| compound | symmetry | case | theory | remark | E_f [eV per atom] | experiment |
|---|---|---|---|---|---|---|
| Ag2CdPdY4 | #129 | 2/2 SL | HSE06 | doubtful: it includes the strain energy of another functional's geometry | -0.53 | - |
| Hf2IrPdSi2 | #14 | 2/2 SL | HSE06 | - | -1.16 | - |
| NbS2Se2W | #156 | 4/4 SL | LDA | doubtful: it includes the strain energy of another functional's geometry | -0.91 | - |
| CdPb2S2Se2Sn | #10 | 2/2 SL | r2SCAN | - | -0.59 | - |
| Al2CuRu | #123 | 1/1 SL | r2SCAN | - | -0.57 | - |
| ordered Ba0.5Sr0.5CuSi2 | #12 | 2/2 SL | PBEsol | - | -0.36 | - |
| Fe3Ni3C2 | P321 | 1 + 1 superlattice | r2SCAN-L | doubtful: it includes the strain energy of another functional's geometry | 0.12 | - |
| Mg5Y | #65 | - | PET-OMat-S (machine-learned potential) | - | -0.05 | - |
| CuNb5 | #65 | - | r2SCAN | - | 0.07 | - |
| ordered CuAl0.5Ga0.5O2 | #164 | 1/1 SL | RPA@r2SCAN | - | -1.97 | - |
| AgAuV | #12 | 2/2 SL | LAK | doubtful: it includes the strain energy of another functional's geometry | 0.32 | - |
| Ag3Sn | Imm2 | - | PBEsol | - | -0.01 | Ag3Sn (Pmmn): formation enthalpy -18.76 kJ/mol (298.15 K, solid-state EMF at 327-427 K) |
| ordered Ba0.5Ca0.5O2 | #67 | 2/2 SL | OFR2 | - | -1.99 | - |
| monoclinic fergusonite lutetium niobate | - | - | r2SCAN | - | -3.43 | - |
| ordered Sr0.5Ca0.5AgAs0.5P0.5 | #156 | 1/1 SL | AM05 | - | -0.75 | - |
| Co4SnU | #216 | - | PET-OMat-S (machine-learned potential) | - | -0.13 | - |
| Cd3S2Te4Zn3 | #6 | - | r2SCAN | - | -0.60 | - |
| AsSbSiZn | #5 | 3/3 SL | LDA | doubtful: it includes the strain energy of another functional's geometry | -0.03 | - |
| AlLaSeTe | #6 | 1/1 SL | r2SCAN | - | -1.35 | - |
| ordered Mo0.5W0.5FePt2 | #123 | 2/2 SL | PBEsol | - | -0.25 | - |
| MgPb2S2Se2Sn | #8 | 1/1 SL | r2SCAN | - | -0.79 | - |
| Ge3Pd4Sr2Zn | #115 | - | PBEsol | - | -0.70 | - |
| PtTi3 | #223 | - | r2SCAN | - | -0.70 | - |
| PbSnZr6 | #164 | 2/2 SL | PBEsol | - | -0.32 | - |
| AgAuC4Rb2 | #115 | 2/2 SL | PBEsol | - | 0.36 | - |
| Ag2AlCo4Sn | #123 | 1/1 SL | LDA | doubtful | 0.11 | - |
| AsFrZn | #187 | - | r2SCAN+SOC | - | -0.52 | - |
| AgGaS2 | P-4m2 | - | PBEsol | - | -0.50 | AgGaS2 (I-42d): formation enthalpy -302.8 kJ/mol (298 K, EMF) |
| Ga2VZn | #119 | - | MS2 | doubtful: it includes the strain energy of another functional's geometry | -0.19 | - |
| TaNbS4 | R3m | 2 + 2 superlattice | r2SCAN+D3(BJ) | - | -1.28 | - |
| CoIrMo2Rh2Ta2 | #47 | 1/1 SL | r2SCAN+rVV10 | - | -0.28 | - |
| AuMgPtTa | #123 | 2/2 SL | WC | doubtful: it includes the strain energy of another functional's geometry | -0.52 | - |